HSE06 predicts that tetragonal Cs2HgSiSe4 in I-42m (remark: without LO-TO splitting) has a highest zone-center phonon of 411 cm⁻¹. r2SCAN predicts that Bi2SiO5 in Cmc21 (-1.5% biaxial strain in the (100) plane, other dimensions held) (remark: without LO-TO splitting) has a highest zone-center phonon of 1056 cm⁻¹. HSE06 predicts that trigonal MgZn3S3Te in P3m1 has a calculated band gap of 1.44 eV. PBEsol predicts that hexagonal TiNi2Al in P63/mmc has a volume of 12.9 Å³ per atom. r2SCAN+D3(BJ) predicts that monoclinic Bi2Sb2SeSTe4 in P2/m has a volume of 31.4 Å³ per atom. BLYP gives monoclinic Na2In3Cl5 in C2/m a formation energy of -1.57 eV per atom. SOGGA gives AgRhS2 in P3m1 a hole mass (harmonic mean over directions) of 0.875 m_e and an energy relative to the R-3m structure of 59.59 meV/atom. rigid-ion Morse (force field) gives rhombohedral Mg4ZnO5 in R-3m a bulk modulus of 172 GPa. LDA gives trigonal LiTlTiF6 in P312 a hole mass (harmonic mean over directions) of 1.154 m_e. HSE06 predicts that tetragonal CsNbO3 in P4mm has a formation energy of -2.52 eV per atom. HSE06 gives L21 TaCo2Al (-1.5% isotropic strain within the (001) plane) (remark: without LO-TO splitting) a highest zone-center phonon of 333 cm⁻¹. PBEsol predicts that triclinic MgCdSi2Sb3P in P1 has a formation energy of -0.03 eV per atom. BEEF-vdW gives monoclinic CuGaTe2 in Cm a volume of 29.3 Å³ per atom. TASK predicts that Ga3PAs2 in P3m1 (+1.5% uniaxial strain along [0001]) has a calculated smallest direct gap of 1.804 eV. r2SCAN predicts that tetragonal LiMg2GaS4 in I-42m has a formation energy of -1.43 eV per atom. PET-MAD-S 1.6 (machine-learned potential) predicts that tetragonal Ba3La in P4/mmm has a lowest optical phonon at the zone centre (negative if imaginary) of 48.29 cm⁻¹. r2SCAN predicts that monoclinic K2GaYO4 in P2/m (using the K2GaInO4 cell parameters) has a lowest optical phonon at the zone centre (negative if imaginary) of 107.2 cm⁻¹. vdW-DF3-opt1 predicts that orthorhombic RuB2 has a volume of 8.9 Å³ per atom. In experiments on it, the volume is 8.97 Å³/atom (diffraction). PBEsol predicts that monoclinic Hf3ZrS8 in P2/m (remark: doubtful: the cell's symmetry or starting geometry may have kept it from a lower structure) has a lowest optical phonon at the zone centre (negative if imaginary) of 11.66 cm⁻¹. vdW-DF2 gives RhSc3S6 in R-3 a volume of 21.3 Å³ per atom. HSE06 predicts that CrMo2Pt6Zn3 in Cmmm (remark: not the ground state) has a magnetic moment of 0.29 μB per atom. r2SCAN+D3(BJ)-ATM predicts that triclinic Ag2GaBSSe3 in P1 (+2% isotropic strain within the (001) plane) has an energy relative to the unstrained cell of 3.279 meV/atom and a mean in-plane stress, positive in tension of 1.251 GPa. HSE06 gives tetragonal HfTi2GaB in P4/mmm a density of states within about 0.2 eV of the Fermi level of 0.440 states/eV per atom, a shear modulus (Hill average) of 108.0 GPa, a Young's modulus (Hill average) of 258.0 GPa, an elastic constant C11 of 333.9 GPa, an elastic constant C12 of 49.87 GPa and an elastic constant C13 of 36.38 GPa. r2SCAN gives triclinic GaBiSSe3 in P1 a lowest optical phonon at the zone centre (negative if imaginary) of 60.55 cm⁻¹.